DFT results

DFT-r2SCAN predicts that CrHfWN$_3$ (No. 156) (on the lattice of CrTiWN3) has a lowest zone-center optical phonon frequency (negative if imaginary) of 127.0 cm-1.
PET-OMAD-S (machine-learned potential) predicts that In$_2$NP (No. 156) (at 0.5 GPa) has a lowest zone-center optical phonon frequency (negative if imaginary) of 29.75 cm-1.
DFT-r2SCAN gives K$_2$HOCl (No. 11) (+2% uniaxial strain along [001]) a lowest zone-center optical phonon frequency (negative if imaginary) of 56.84 cm-1, a ⟨ε$_∞$⟩ of 2.269 and a zero-frequency electronic refractive index (directional average) of 1.506.
DFT-PBEsol predicts that Mg6Hf2ZrIn3 (C2/m) (at 6 GPa) has a lowest zone-center optical phonon frequency (negative if imaginary) of 82.20 cm-1.
DFT-PBEsol predicts that Rb2AuCl (Cmcm) (+2.4% uniaxial strain along [010], other dimensions held) has a lowest zone-center optical phonon frequency (negative if imaginary) of 23.69 cm-1.
PET-OMat-S (machine-learned potential) predicts that AlB$_3$P$_2$As$_2$ (No. 156) (-2% biaxial strain in the (0001) plane) has a lowest zone-center optical phonon frequency (negative if imaginary) of 69.32 cm-1.
PET-OMAD-S (machine-learned potential) gives NbRhSi (No. 216) a lowest zone-center optical phonon frequency (negative if imaginary) of 252.7 cm-1, an average lattice thermal conductivity at room temperature of 36.41 W/m-K and a lattice thermal conductivity (κ$_{xx}$ + κ$_{yy}$ + κ$_{zz}$)/3 at room temperature with one isotope per element of 36.55 W/m-K.
optB88-vdW gives Rb2AgAuTe2 (P-6m2) a lowest zone-center optical phonon frequency (negative if imaginary) of 33.83 cm-1.
PET-OMat-S (machine-learned potential) gives Ba2Co2RhAuB4 (C222) a lowest zone-center optical phonon frequency (negative if imaginary) of 78.14 cm-1.
DFT-PBEsol predicts that BaMg2Au2 (I4/mmm) has a lowest zone-center optical phonon frequency (negative if imaginary) of 66.80 cm-1.
MACE-MPA-0 (machine-learned potential) predicts that VCu$_3$ (No. 225) has a lowest zone-center optical phonon frequency (negative if imaginary) of 149.2 cm-1.
In the lab, SnS2 (P-3m1) shows a thermal conductivity of 3.45 W/(m K) (nanostructure, 16 nm, in the basal plane, 295 K, microfabricated thermoelectric measurement platform). r2SCAN+D3(BJ) predicts that 2H-SnS2 (P-3m1) (+2.25% shear strain between [1-100] and [0001]) has a lowest zone-center optical phonon frequency (negative if imaginary) of 207.2 cm-1, an average lattice thermal conductivity at room temperature of 11.53 W/m-K, an in-plane (⊥ c) lattice thermal conductivity at room temperature of 16.23 W/m-K and a lattice thermal conductivity (κ$_{xx}$ + κ$_{yy}$ + κ$_{zz}$)/3 at room temperature with one isotope per element of 11.78 W/m-K.